{"formula": "wurtzite zinc selenide", "lab value": "volume 22.39 Å³/atom (diffraction)", "xc": "CHGNet 0.3.0 (machine-learned potential)", "cell volume per atom [A^3/atom]": 23.7}
{"formula": "VNbCN", "sg": "P4/mmm", "case": "+1.2% biaxial strain in the (001) plane", "xc": "PBEsol", "calculated band gap [eV]": 0.00}
{"formula": "NaLiFe2Bi2", "sg": "P4mm", "xc": "PBEsol", "ρ [g cm⁻³]": 7.237, "average distance from each atom to its closest neighbor [Å]": 2.775, "cell length a [Å]": 3.813, "unit cell dimension c [Å]": 8.830, "mean distance d_avg of the 4 nearest atoms from the Bi site [Å]": 2.700}
{"formula": "BiAlO3", "sg": "R-3c", "xc": "LDA", "calculated band gap [eV]": 2.45}
{"formula": "ordered W0.5Mo0.5", "sg": "Cmmm", "case": "(001) biaxial strain, ε = -1.2%", "xc": "WC", "remark": "without LO-TO splitting", "highest-frequency Γ mode without LO–TO splitting [cm-1]": 255}
{"formula": "Rh2P", "sg": "Fm-3m", "lab value": "volume 13.85 Å³/atom (diffraction)", "xc": "r2SCAN", "cell volume per atom [A^3/atom]": 13.9}
{"formula": "MgCd", "sg": "P3m1", "case": "+1.5% biaxial strain in the (0001) plane", "xc": "PBE", "remark": "doubtful: the k-mesh, or the interpolation on it, may be too coarse", "density of states within about 0.2 eV of the Fermi energy [states/eV per atom]": 0.417}
{"formula": "InAg3O2", "sg": "Pmma", "xc": "PBE", "density of states within about 0.4 eV of the Fermi energy [states/eV per atom]": 0.177}
{"formula": "yttrium niobate (YNbO4)", "sg": "Cmmm", "case": "at 7.5 GPa", "lab value": "YNbO4 (C2/c): optical gap 4.4 eV (at an unstated temperature, from Tauc plots of transmittance, on a single crystal)", "xc": "GW (G0W0@PBE)", "calculated band gap [eV]": 3.61}
{"formula": "pyrite-type tin dioxide", "sg": "Pa-3", "lab value": "bulk modulus 252 GPa (powder, multi-anvil X-ray diffraction)", "xc": "r2SCAN", "B0 [GPa]": 239}
{"formula": "HfTiSi", "sg": "F-43m", "xc": "PBEsol", "calculated band gap [eV]": 0.00}
{"formula": "AsAlO3", "sg": "R3m", "case": "at 6 GPa", "xc": "PBE", "orientationally averaged effective hole mass (harmonic average) [m₀]": 1.388}
{"formula": "Pb3Si", "sg": "R3m", "xc": "PBE", "cell volume per atom [A^3/atom]": 37.3}
{"formula": "CdSnGe2O7", "sg": "C2", "case": "(001) biaxial strain, ε = -2.4%", "xc": "r2SCAN", "orientationally averaged effective hole mass (harmonic average) [m₀]": 2.223, "strain-induced change in total energy [meV atom⁻¹]": 8.544, "mean in-plane stress σ∥ (positive = tensile) [GPa]": -4.294}
{"formula": "Ta2O5", "sg": "I4/mmm", "case": "at 2 GPa", "lab value": "Ta2O5 (orthorhombic) at ambient pressure: density 8.02 g/cm³ (theoretical density)", "xc": "r2SCAN", "cell length a [Å]": 5.250, "unit cell dimension c [Å]": 9.474, "ρ [g cm⁻³]": 5.621, "average distance from each atom to its closest neighbor [Å]": 1.902}
{"formula": "LiMn8O13", "sg": "R-3", "xc": "PBE+U", "formation enthalpy [eV atom⁻¹]": -1.91}